Computed values

formula	symmetry	system	theory	remark	highest-frequency Γ mode without LO–TO splitting [cm⁻¹]	measured
akimotoite (MgSiO3)	R-3	-1% uniaxial strain along [0001]	r2SCAN+rVV10	without LO-TO splitting	810	unstrained MgSiO3 (R-3): highest zone-centre phonon 802 cm⁻¹ (powder, 293 K, Raman spectroscopy)